| crystal | symmetry | case | functional | remark | calculated band gap [eV] | experiment |
|---|---|---|---|---|---|---|
| TaMo2 | Fd-3m | - | HISS | - | 0.00 | - |
| Li2TlAsS4 | I-42m, no. 121 | - | HSE06 | - | 2.29 | - |
| ZnMn2SnO6 | R3 | - | PBEsol | - | 0.00 | - |
| MoP (molybdenum phosphide) | P-6m2, no. 187 | biaxial ε∥ = -3%, (11-20) plane | HSE03 | - | 0.00 | unstrained MoP (P-6m2): band gap 0 eV (a metal, no gap) |
| BaSrTa2N2O4 | I4mm, no. 107 | - | r²SCAN+rVV10 | - | 1.58 | BaSrTa2N2O4 (alloy, Pm-3m): band gap 1.95 eV (diffuse reflectance) |
| TaVCo6 | Cmmm, no. 65 | - | BEEF-vdW | doubtful | 0.00 | - |
| NaInSe2 | R-3m, no. 166 | - | HSE06@PBE | - | 1.78 | - |
| NaBC | P63/mmc | - | SCAN | - | 1.34 | - |
| NaLiAu2Pb2Te4 | P2, no. 3 | - | optB86b-vdW | - | 0.61 | - |
| 1T-niobium disulphide | - | - | HSEsol | - | 0.00 | NbS2 (phase not stated): band gap 0 eV (a metal, no gap) |
| MgCu2S2 | R-3m, no. 166 | at the lattice parameters of MgCu2Se2 | HSE12s | - | 1.57 | - |
| rocksaline MgMoN2 | - | +2.4% (11-20) biaxial strain, out-of-plane dimension fixed | HSE06 | - | 1.25 | - |
| RuNiP | F-43m, no. 216 | - | HSE06 | - | 0.00 | - |
| Na3Ca3P2Sb | P-62m, no. 189 | - | DD-RSH-CAM | - | 1.45 | - |
| ZrGe2C3 | Imm2, no. 44 | - | HSE06 | - | 1.58 | - |
| HfS2 (hafnium disulphide) | C2/m, no. 12 | - | r²SCAN+D3(BJ)-ATM | - | 1.41 | HfS2 (1T, CdI2-type, P-3m1): band gap 1.99 eV (300 K, optical absorption) |
| SnGeO4 | I41md | - | PBE0 | - | 3.79 | - |
| PdZnAs | F-43m | - | HSE06 | - | 0.00 | - |
| Ti2Ag2C | R-3m, no. 166 | - | r2SCAN | - | 0.00 | - |
| Zr4Nb4SiGe3 | I4mm, no. 107 | - | HSE06 | - | 0.00 | - |
| AlBNP | Pmc21, no. 26 | biaxial ε∥ = +3%, (100) plane | LDA | - | 0.65 | - |
| BFCl2 | Cmcm, no. 63 | external pressure of 1.5 GPa | HSE06+D3 | - | 6.75 | - |
| GaAlN2 | Cm, no. 8 | uniaxial [100] strain of +0.75% | HSE06 | - | 4.24 | - |
| VTi2SiC4 | P3m1, no. 156 | uniaxial [11-20] strain of -1.5% | HSE12s | - | 0.00 | - |